Co2CuAl3 [P4/mmm], (101) surface, 8.1 Å film
functional: HSE12s
remark: doubtful: the cells may be in different spin or electronic states, so their differences needn't come from the stated change
net spin moment: 0.50 μ_B/atom

AgSnMnTe₃, (001) film, about 9 Å thick (on the ordered crystal's own axes), with Se for the outermost Te
functional: DFT (LDA)
net spin moment: 0.67 μ_B/atom

KNa₂CrO₄ [I4̄2m]
functional: r2SCAN+rVV10
net spin moment: 0.12 μ_B/atom

Hf₃V₂S₁₀ [C2/m]
functional: rVV10
net spin moment: 0.13 μ_B/atom

Co₂Pd₃(101̄1) [R3̄m], 4.6 Å film
functional: DFT (PBEsol)
net spin moment: 0.89 μ_B/atom

URh₂Ge₂ [P4/nmm]
functional: r2SCAN+SOC
remark: not the ground state
net spin moment: 0.49 μ_B/atom

L12 MnPt₃(311) [Pm3̄m], 5.8 Å film
functional: hybrid DFT (HSE06)
net spin moment: 1.29 μ_B/atom

HfFe₄Ni [F4̄3m]
functional: DFT (PBEsol)
net spin moment: 1.23 μ_B/atom

MnAlTe₄ [P2/m], sheet, 1 layer
functional: rev-vdW-DF2+SOC
net spin moment: 0.46 μ_B/atom

Fe₄CoGa(101) [P4/mmm], 10.8 Å film
functional: hybrid DFT (HSE06)
net spin moment: 2.24 μ_B/atom

EuCoO3 [Pnma], (001) surface, 10.5 Å film
functional: DFT (PBEsol)
net spin moment: 1.39 μ_B/atom

BaCuMnSe₃(110) [Cmcm], 11.4 Å film
functional: optB88-vdW
net spin moment: 0.67 μ_B/atom

ErTiGe [P4/nmm]
functional: DFT (r2SCAN)
net spin moment: 1.16 μ_B/atom
experiment: saturation moment per atom = 2.767 μB (polycrystal, in a saturating field, 2 K, magnetisation isotherm up to 7 T)

MgFeIr2 [Fm-3m], (110) surface, 8.5 Å film
functional: DFT (LDA)
net spin moment: 0.82 μ_B/atom

CuRuBr₆ [C2/m], sheet, 1 layer
functional: DFT (LDA)
net spin moment: 0.21 μ_B/atom

CoGaGe [P4/nmm]
functional: DFT (PBEsol)
net spin moment: 0.16 μ_B/atom

TaCo₅(100) [Cmmm], 5.3 Å film
functional: r2SCAN+rVV10
net spin moment: 1.24 μ_B/atom

FeWO₄Cl [P4/nmm], sheet, 1 layer
functional: DFT (r2SCAN)
remark: not the ground state
net spin moment: 0.71 μ_B/atom

MnFeIr6 [P4/mmm]
functional: DFT (PBEsol)
net spin moment: 0.51 μ_B/atom

Fe₄Al₃ [I4/mmm]
functional: hybrid DFT (HSE06)
net spin moment: 1.50 μ_B/atom

Co3PtNi3 [P63/m]
functional: r2SCAN+rVV10
net spin moment: 1.20 μ_B/atom

Pt₂Ni₃(110) [I4/mmm], 7.6 Å film
functional: DFT (r2SCAN)
remark: doubtful
net spin moment: 0.62 μ_B/atom

K2IrCl2Br4 [C2/m]
functional: WC
net spin moment: 0.10 μ_B/atom

DyVO4 [I41/a]
functional: r2SCAN+SOC
net spin moment: 0.83 μ_B/atom